- tungsten: HSEsol mean atomic volume 15.6 A^3/atom; vs experiment: volume 15.85 Å³/atom (diffraction)
- orthorhombic indium(I) iodide (Cmcm): vdW-DF3-opt2 unit-cell parameter a 4.775 angstrom, lattice constant b 12.719 angstrom, unit-cell parameter c 4.805 angstrom; vs experiment: a = 4.763, b = 12.781, c = 4.909 Å (diffraction, on the paper's own axes)
- perovskite potassium copper fluoride (I4/mcm): PBEsol mean atomic volume 13.1 A^3/atom; vs experiment: volume 13.49 Å³/atom (diffraction)
- Heusler Co<sub>2</sub>TiSi: LDA heat of formation -0.75 eV per atom; vs experiment: formation enthalpy -245 kJ/mol (give or take 0.018, at 298 K, by direct synthesis calorimetry)
- chalcopyrite manganese germanium diarsenide: PBE site-resolved spin magnetic moment of Mn 3.72 Bohr magnetons
- beta-gallium oxide: rVV10 B<sub>0</sub> 154 GPa; vs experiment: bulk modulus 202 GPa (β)
- hexagonal Lu<sub>5</sub>Sn<sub>3</sub> (P6<sub>3</sub>/mcm): RPBE heat of formation -0.62 eV per atom
- CsCl-type cesium bromide, structure relaxed with r2SCAN+rVV10: DD-r2SCANH with spin-orbit coupling theoretical direct band gap 7.28 eV; vs experiment: band gap 7.3 eV (CsCl type, mostly low-temperature values)
- CeOs4P12 (Im-3): HSE06 heat of formation -0.76 eV per atom
- tetragonal NaInTe<sub>2</sub> (I4/mcm): vdW-DF3-opt2 unit-cell parameter a 8.260 angstrom, unit-cell parameter c 7.187 angstrom; vs experiment: a = 8.33, c = 7.27 Å (diffraction)
- cubic perovskite potassium manganese fluoride (Pm-3m): RPBE (remark: in its own antiferromagnetic order) magnetization M 0.00 μB/atom
- tetragonal YLF: r2SCAN0 mean atomic volume 11.7 A^3/atom; vs experiment: volume 11.93 Å³/atom (diffraction)